Simulation summary

We ran HSE06 on CaIn2As2 [P6_3/mmc] and found that its computed E_gap is 0.6 eV.

We ran r2SCAN+rVV10 on ZnZrTe [P4/nmm] and found that its computed E_gap is 0.0 eV.

We ran HSE06 on AlO(OH) [Pmn21] and found that its computed E_gap is 7.9 eV.

We ran HSE06 on magnesium tetraborate [R-3] and found that its computed E_gap is 7.5 eV.

When CsK2Ag3As2 [R-3m] is calculated with r2SCAN+rVV10, the computed E_gap is 1.2 eV.

We ran HSE06 on cubic perovskite potassium trifluorozincate and found that its computed E_gap is 6.4 eV.

We ran HSE06 on CsBe4(BO3)3 [Pnma] and found that its computed E_gap is 7.2 eV.

When beryllium imide [P6/m] is calculated with r2SCAN+rVV10, the computed E_gap is 2.7 eV.

We ran DD-r2SCANH with spin-orbit coupling on La2CdO2Se2 [P4_2/nmc] and found that its computed E_gap is 3.4 eV. In experiments on it, the band gap is 3.3 eV (tetragonal, approximate).

We ran HSE06 on BaCuBr3 [Cc] and found that its computed E_gap is 4.1 eV.

When KHgSb [P-6m2] is calculated with HSE06, the computed E_gap is 0.0 eV. Experiment gives KHgSb (P63/mmc) a band gap of 0.2 eV (roughly, an indirect gap, at 10 K, by angle-resolved photoemission, on a single crystal).

We ran G0W0 with spin-orbit coupling on Pb4SeBr6 [Cm] and found that its computed E_gap is 2.7 eV. As measured, Pb4SeBr6 (Imm2) has an optical gap of 1.6 eV (reflection spectra).

We ran r2SCAN+rVV10 on PbCl2-type calcium fluoride and found that its computed E_gap is 8.8 eV. In experiments on CaF2 (Fm-3m), the optical gap is 11.2 eV (VUV reflectance).

We ran HSE06 on TlAlO2 [R32] and found that its computed E_gap is 3.4 eV.

When Na2PtTe [Cmcm] is calculated with HSE06, the computed E_gap is 0.0 eV.

We ran HSE06 on BeB2Se4 [I-4] and found that its computed E_gap is 2.8 eV.